Calculated properties

CeZn₅ (space group P6/mmm) / DFT (PBEsol) / E_f -0.24 eV atom⁻¹
Cs2PtAuF6 (space group Fm-3m) / PW91 / average DOS within approximately ±0.2 eV of the Fermi level 0.190 states/eV per atom
V₇WCN₅ (space group Amm2), +5.4% [100]/[010] shear strain / DFT (PBE) / theoretical band gap 0.00 eV
IrCu (space group P6̄m2), -2.25% strain applied along the [11̄00] axis / r2SCAN meta-GGA / theoretical band gap 0.00 eV
MgCd₂ZnO₄ (space group P3m1), (112̄0) biaxial strain, ε = -0.5% / DFT (PBE) / orientationally averaged effective hole mass (harmonic average) 0.336 m_e / strain-induced change in total energy 0.369 meV per atom / mean biaxial stress (tension positive) -0.706 GPa
PdNi₃ (space group C2/m), uniaxial [001] strain of +2.4%, laterally clamped / revPBE / magnetic moment 0.61 μB per atom; vs expt.: unstrained Ni0.75Pd0.25 (alloy, Fm-3m): saturation moment per atom = 0.59 μB
Sr₂ScNbO₆ (space group Pmm2) / MACE-MPA-0 (machine-learned potential) / lowest optical phonon frequency at Γ (imaginary shown as negative) -115.2 cm-1
GaN, (0001) biaxial strain, ε = +0.75% / DFT (PBE) / electron effective mass m* 0.15 m_e; vs expt.: unstrained GaN (wurtzite, P63mc): electron mass = 0.2 m_e